the (100) SrTiN2 surface (No. 129) (thickness t = 17.3 Å) was studied in vdW-DF3-opt2, where its computed direct band gap equals 1.153 eV. As measured, bulk SrTiN2 (P4/nmm) has a band gap of 1.63 eV (polycrystal, optical absorption edge). the (11-20) SrBeSbH surface (No. 156) (thickness t = 4.2 Å) was studied in DFT (LDA), where its computed direct band gap equals 1.585 eV. Within hybrid DFT (HSE06), Na2Ta2SeS3 (No. 156) is found to have a computed direct band gap of 1.690 eV and a direction-averaged hole mass mh (harmonic mean) of 0.562 mₑ. the (110) BaCuBi surface (No. 109) (thickness t = 5.0 Å) was studied in hybrid DFT (HSE06), where its computed direct band gap equals 0.832 eV. the (11-20) ScInS2 surface (No. 194) (thickness t = 9.2 Å) was studied in hybrid DFT (HSE06), where its computed direct band gap equals 1.894 eV. Tl4InBr5 (I4/m) was studied in HSE12s+SOC, where its computed direct band gap equals 2.324 eV. the (100) MgTl2SiTe4 surface (No. 121) (thickness t = 16.7 Å) was studied in HISS, where its computed direct band gap equals 1.450 eV. Within HSE12, the (100) surface of LuScO3 (Pnma) (11.3 Å film) is found to have a computed direct band gap of 5.062 eV. Within HSEsol, the (11-20) surface of Cd3Zn2S2Se3 (R3m) (6.1 Å film) is found to have a computed direct band gap of 2.605 eV. Within HISS+SOC, the (100) surface of Sr2CdPAs (Cmc21) (8.7 Å film) is found to have a computed direct band gap of 1.123 eV. Within HISS, ZnTiF6 (R-3) is found to have a computed direct band gap of 7.568 eV. the (010) Cs2Tl3Cl5 surface (No. 12) (thickness t = 4.6 Å) was studied in DFT (r2SCAN), where its computed direct band gap equals 4.499 eV. Within HSEsol, a sheet of Hf3S4Se2 (P31m) (1 layer) is found to have a computed direct band gap of 2.428 eV. Within HSE03+SOC, a sheet of ZrSe2I2 (C2/m) (2 layers) is found to have a computed direct band gap of 1.764 eV. Sr2TiPtO6 (No. 87) was studied in DFT (PBEsol), where its computed direct band gap equals 1.024 eV. Within optB88-vdW, the (11-20) 3R-ScAgO2 surface (thickness t = 9.6 Å) is found to have a computed direct band gap of 2.333 eV. Within hybrid DFT (HSE06), the (100) BaAl2S4 surface (No. 97) (thickness t = 15.3 Å) is found to have a computed direct band gap of 4.503 eV. As measured, bulk BaAl2S4 (cubic, Pa-3) has a band gap of 4.1 eV. Within hybrid DFT (HSE06), the (11-20) Lu2Te3 surface (No. 148) (thickness t = 7.3 Å) is found to have a computed direct band gap of 1.915 eV. the (11-20) MgLa2HfO6 surface (No. 148) (thickness t = 8.6 Å) was studied in vdW-DF-C09, where its computed direct band gap equals 3.763 eV. the (100) Cs2PdTe2 surface (No. 71) (thickness t = 4.1 Å) was studied in HISS, where its computed direct band gap equals 1.487 eV. the (010) BiAsS3 surface (No. 62) (thickness t = 3.8 Å) was studied in hybrid DFT (HSE06), where its computed direct band gap equals 2.991 eV. The (010) surface of BaSi2 (C2/m) (6.3 Å film) was studied in DFT (r2SCAN) (remark: doubtful: the gap is so narrow that the bands may be crossed or inverted), where its computed direct band gap equals 0.164 eV. When BaSi2 (Pnma) is measured, the smallest direct gap is 1.39 eV (film, 500 nm, 295 K, direct absorption edge from photocurrent spectrum). Within r2SCAN+D3(BJ)-ATM, the (10-11) Hf2CN4 surface (No. 164) (thickness t = 14.2 Å) is found to have a computed direct band gap of 3.157 eV. Within HSEsol, a (010) slab of In5P4Sb (~11 Å thick ({110} of the parent cubic lattice)) is found to have a computed direct band gap of 1.060 eV. A 2D sheet of Mg3Sn5O8 (No. 35) (1L) was studied in rev-vdW-DF2, where its computed direct band gap equals 2.006 eV. Within hybrid DFT (HSE06), AgBO2 (I-42d) is found to have a computed direct band gap of 3.332 eV. A 2D sheet of Bi4Sb2Se4Te5 (No. 8) (1L) was studied in HSE06+D3, where its computed direct band gap equals 1.444 eV. the (11-20) NaLi4NBr2 surface (No. 166) (thickness t = 9.5 Å) was studied in hybrid DFT (HSE06), where its computed direct band gap equals 2.135 eV. Within r2SCAN+rVV10, the (100) YAgSe2 surface (No. 113) (thickness t = 16.6 Å) is found to have a computed direct band gap of 1.570 eV. ZnTe (P63mc) was studied in DFT (LDA), where its computed direct band gap equals 1.158 eV. Experiment gives ZnTe (F-43m) a band gap of 2.3 eV (300 K). Pb2CdSSe2 (No. 44) was studied in hybrid DFT (HSE06), where its computed direct band gap equals 1.634 eV. the (110) Mg2SeTe surface (No. 122) (thickness t = 8.8 Å) was studied in r2SCAN+D4, where its computed direct band gap equals 3.232 eV.